Computed values

Al4HfC4 [P-3m1, #164] by hybrid DFT (HSE06) -> formation energy from the elements -0.36 eV atom⁻¹
neodymium mononitride [Fm-3m, #225] by DFT (r2SCAN) -> V/N 17.1 Å³ per atom; vs experimental value: volume 16.87 Å³/atom (diffraction)
TaIn3O7 [C222_1, #20] by hybrid DFT (HSE06) -> calculated energy band gap 2.73 eV
Ni12Co8Fe3B6 [Fm-3m, #225] by DFT (r2SCAN) -> largest local moment 3.19 Bohr magnetons, Js 0.96 T, absolute value of the spin polarization at EF 44 %, energy advantage of parallel spin alignment over the best alternative arrangement 66 meV per magnetic atom
NbO5N [C2/c, #15] by G0W0@r2SCAN -> one-shot GW band gap 3.03 eV
BeRh2O4 [Fd-3m] by DFT (r2SCAN) -> formation energy from the elements -1.37 eV atom⁻¹
GaSeI [I41/a] by DFT (r2SCAN) -> V/N 35.4 Å³ per atom
Pd4Sb [I4/m, #87], (121) surface plane by the study of adsorption in HSE06 (starting from r2SCAN's structures) -> H adsorption energy (HSE06) -0.63 eV, S adsorption energy (HSE06) -1.05 eV, ΔΔE_ads(H − S) from HSE06 hybrid DFT 0.42 eV